First-principles data

crystal & space group & system & experiment & method & remark & maximum zone-center phonon frequency (no LO-TO splitting) [cm⁻¹] \\
\hline
sodium tellurite & P321 & - & - & r2SCAN & without LO-TO splitting & 770 \\
CuGaNi2 & P4/mmm & applied [110]–[001] shear of +6.75% & - & r2SCAN & without LO-TO splitting & 299 \\
BiNaO6Sc2 & R3 & - & - & revPBE0+SOC & without LO-TO splitting & 661 \\
CHf2N3V2 & Cmmm & - & - & PET-OMat-S (machine-learned potential) & without LO-TO splitting & 719 \\
Ti4S7Te & R3m & - & - & r2SCAN & without LO-TO splitting & 376 \\
F2H4P2Sn & C2/m & -1% (001) biaxial strain & - & PET-OMAD-S+D3(BJ) (machine-learned potential) & without LO-TO splitting & 2404 \\
Ge2Ir2LaMg & P-3m1 & - & - & SevenNet-l3i5 (machine-learned potential) & without LO-TO splitting & 244 \\
S2Se2TaW & P3m1 & +2% (0001) biaxial strain & - & r2SCAN+D3(BJ) & without LO-TO splitting & 400 \\
LiInS2 & I41/amd & - & LiInS2 (Pna21): highest zone-centre phonon = 400.4 cm⁻¹ (single crystal, polarized infrared reflectivity fit) & SevenNet-l3i5 (machine-learned potential) & without LO-TO splitting & 284 \\
V2Al3 & C2/m & +2% uniaxial strain along [001] & - & r2SCAN & without LO-TO splitting & 371 \\
manganese disulfide & R-3m & +3.6% biaxial strain parallel to (0001), zero out-of-plane strain & unstrained MnS2 (pyrite, Pa-3): highest zone-centre phonon = 480 cm⁻¹ (powder, Raman scattering in diamond anvil cell) & r2SCAN+rVV10 & without LO-TO splitting & 359 \\
Hf2Zr2P & P-3m1 & - & - & HSE06 & without LO-TO splitting & 384 \\
Pb2ZnZr & P4/mmm & under 1.5 GPa pressure & - & r2SCAN & without LO-TO splitting & 162 \\
CdF6NaRb & P312 & applied [11-20]–[0001] shear of +3% & - & CHGNet 0.3.0 (machine-learned potential) & without LO-TO splitting & 323 \\
Be4Zn4S5Se3 & P3m1 & - & - & r2SCAN & without LO-TO splitting & 621 \\
Pt5Ta & Cmmm & under 2 GPa pressure & - & PBEsol & without LO-TO splitting & 185 \\
CaCdOTe & P6_3mc & - & - & r2SCAN & without LO-TO splitting & 524 \\
Ir2Hg5 & C2/m & on the lattice of Ir2Ag5 & - & PBEsol & without LO-TO splitting & 168 \\
Ti6Al2As & P-62m & - & - & PET-OMAD-S (machine-learned potential) & without LO-TO splitting & 357 \\
NbWSi & Pnma & on the lattice of HfWSi & - & PET-OMat-S (machine-learned potential) & without LO-TO splitting & 401 \\
tungsten diarsenide & C2/m & +1% [010] uniaxial strain & - & PET-OMat-S (machine-learned potential) & without LO-TO splitting & 291 \\
Ir2PdZr & P4/mmm & - & - & PET-OMat-S (machine-learned potential) & without LO-TO splitting & 202 \\
PbRu & Pm-3m & lattice fixed to that of RuSn & - & PBEsol & without LO-TO splitting & 178 \\
tetraarsenic triselenide & R-3m & under 3 GPa pressure & - & LDA & without LO-TO splitting & 264 \\
Ac4N2S3 & C2/m & - & - & HSE06 & without LO-TO splitting & 541 \\
BaPtSiSn2 & I4mm & - & - & HSE06 & without LO-TO splitting & 323 \\
PbS4Sr3 & P4/mmm & - & - & SevenNet-0 (machine-learned potential) & without LO-TO splitting & 230 \\
AuCl2INaRb3 & Pm & applied [100]–[010] shear of +2.25% & - & PBEsol & without LO-TO splitting & 149 \\
AsAuSr & P-6m2 & lattice fixed to that of SrAuP & - & SevenNet-l3i5 (machine-learned potential) & without LO-TO splitting & 199 \\
Y2ZnGa & Amm2 & - & - & PET-MAD-S 1.6 (machine-learned potential) & without LO-TO splitting & 188 \\
Pt3TeS2Se3 & Cm & - & - & rVV10 & without LO-TO splitting & 291 \\
RuSiY2 & Amm2 & - & - & HSE06 & without LO-TO splitting & 337 \\